Simulation summary

Zr3IrCo2 in P-3m1, no. 164; r2SCAN (remark: doubtful: it includes the strain energy of another functional's geometry); ΔEf: -0.56 eV per atom
beta-Li3N in P63/mmc, +3% shear strain between [11-20] and [1-100]; HSE06+BSE; real part of the complex refractive index at 589 nm with excitonic effects: 2.578; vs measured: unstrained Li3N (P6/mmm): refractive index = 2.12 (at 589 nm)
Nb2NiAs in P21/m, no. 11; HSE06; Debye characteristic temperature from elastic data: 457.1 K
InGa2TeSe2 in P3m1; evGW@r2SCAN; calculated bandgap energy: 1.24 eV
PdHF6 in C2/m, no. 12; r2SCAN+D3(BJ); ΔEf: -1.23 eV per atom
MgPbSSe in P-6m2, no. 187, +0.8% biaxial strain in the (0001) plane; PBEsol; a-axis lattice constant: 3.950 angstrom; c-axis length: 13.76 angstrom; D_calc: 6.117 g/cm³; nearest-neighbor distance averaged over all atoms: 2.808 angstrom; shortest Se–neighbor distance in the first coordination shell: 2.731 angstrom; distance from selenium to the furthest atom in its first coordination sphere: 3.050 angstrom
PbZrPI in R3m, no. 160; sX-LDA; calculated bandgap energy: 0.00 eV
MnPt2Sn in Fm-3m, no. 225; r2SCAN; D_calc: 14.15 g/cm³; nearest-neighbor distance averaged over all atoms: 2.780 angstrom; a-axis lattice constant: 6.421 angstrom; average Pt-site bond length (8 nearest neighbors): 2.780 angstrom
C2H8BrN in C2/m, no. 12; r2SCAN+D4; average volume per atom: 10.0 A^3/atom
Ti2CuAl2 in I4mm, no. 107, -1% biaxial strain in the (001) plane; PBEsol; average volume per atom: 14.6 A^3/atom
La2YAg in I4/mmm, no. 139; r2SCAN; ΔEf: -0.13 eV per atom
SrAsP2 in P-1, no. 2; r2SCAN; average volume per atom: 23.7 A^3/atom
Ti2RuNiBi2 in I-42d, no. 122, +0.8% biaxial strain in the (001) plane; r2SCAN+SOC; calculated lowest direct bandgap: 0.596 eV
SrCaB4C4 in I422, no. 97; HSE06; average volume per atom: 11.3 A^3/atom
C4H4TlI3N2 in P-1; PBE0+SOC; calculated lowest direct bandgap: 3.449 eV
Sn5Se6 in R-3m, no. 166; SCAN; D(E) averaged from about 0.4 eV below to about 0.4 eV above EF: 0.395 states/eV per atom
Mg5ZnSe3Te3 in P3m1, no. 156, +1.5% biaxial strain in the (11-20) plane; BLYP; hole effective mass mh* harmonically averaged over directions: 0.364 m₀; strain energy per atom: 2.993 meV per atom; avg. in-plane stress (+ = tension): 0.985 GPa
Au2PbSb in P4/mmm, no. 123; r2SCAN; D(E) averaged from about 0.2 eV below to about 0.2 eV above EF: 0.430 states/eV per atom; average Fermi velocity: 11.39 10⁵ m/s
CH6F6N3As in R-3m; rVV10 (remark: without LO-TO splitting); maximum zone-center phonon frequency (no LO-TO splitting): 3568 cm^-1
silver copper sulfide in Cmcm, no. 63; SevenNet-0 (machine-learned potential); average volume per atom: 19.3 A^3/atom; vs measured: volume = 18.00 Å³/atom (diffraction)
B2 CuTi in Pm-3m; PBEsol; ΔEf: -0.05 eV per atom; vs measured: CuTi (P4/nmm): formation enthalpy = -22.25 kJ/mol (calorimetry)
MnHgCl2 in C2/m, no. 12; PBEsol+DMFT; highest long-lived on-site d-electron moment in the paramagnetic (PM) phase: 4.856 μB; maximum short-time (τ = 0) d-shell moment: 4.870 μB
HfTi5C4 in P3m1, no. 156, at 16 GPa; rev-vdW-DF2; D(E) averaged from about 0.2 eV below to about 0.2 eV above EF: 0.331 states/eV per atom
Ga2AlN2P in Imm2; B1WC; E_onset (α = 10 μm⁻¹): 3.872 eV; reflectance at 589 nm: 20.45 %; refractive index at 589 nm: 2.651; optical constant k at λ = 589 nm: 0.020; refractive index at 193 nm: 2.939; optical constant k at λ = 193 nm: 1.895
hcp Fe in P63/mmc, +3.6% shear strain between [11-20] and [1-100]; r2SCAN; nearest-neighbor distance averaged over all atoms: 2.376 angstrom; shortest Fe–neighbor distance in the first coordination shell: 2.376 angstrom; distance from iron to the furthest atom in its first coordination sphere: 2.472 angstrom
ZrTi3Co2Ni2Ge4 in Pm, no. 6, at 6 GPa; HSE06; D(E) averaged from about 0.4 eV below to about 0.4 eV above EF: 0.437 states/eV per atom
α-gallium oxide in R-3c, no. 167, -1.2% biaxial strain in the (10-10) plane; GFN1-xTB (tight binding); average volume per atom: 10.3 A^3/atom; vs measured: unstrained Ga2O3 (C2/m): volume = 10.44 Å³/atom (273 K, diffraction)
Au2HgSiS3Se in Cm, on the lattice of Ag2HgSiS3Se; PBEsol (remark: doubtful); average Au-site bond length (4 nearest neighbors): 2.642 angstrom
CaCo3V4O12 in Im-3, no. 204; PBEsol; net magnetization: 0.39 Bohr magnetons per atom
Mo2S2SeTe in P3m1, no. 156; LDA; frequency of the lowest Γ-point optical mode (negative values denote imaginary frequencies): 31.51 cm^-1
CsHTe in P21/m, no. 11, at 2 GPa; PBEsol; average volume per atom: 29.1 A^3/atom
Fe3Ni5 in R-3m, no. 166, +0.8% biaxial strain in the (0001) plane; PET-OMat-S (machine-learned potential); strain energy per atom: 1.652 meV per atom; avg. in-plane stress (+ = tension): 2.907 GPa